2H-CuAlO2 by rigid-ion Morse (force field) -> volume 9.8 Å³/atom; vs measured: volume = 9.99 Å³/atom (diffraction)
ordered MgLaCuSi1.5Ge0.5 (C2) by r2SCAN+SOC -> density of states within about 0.2 eV of the Fermi level 0.351 states/eV per atom
FeAl (Imma), +3% biaxial strain in the (001) plane by WC -> net moment 0.97 μB/atom
Zr2CoSi2 (C2/m), +1.6% uniaxial strain along [010] by DFT-LDA -> density of states within about 0.2 eV of the Fermi level 0.722 states/eV per atom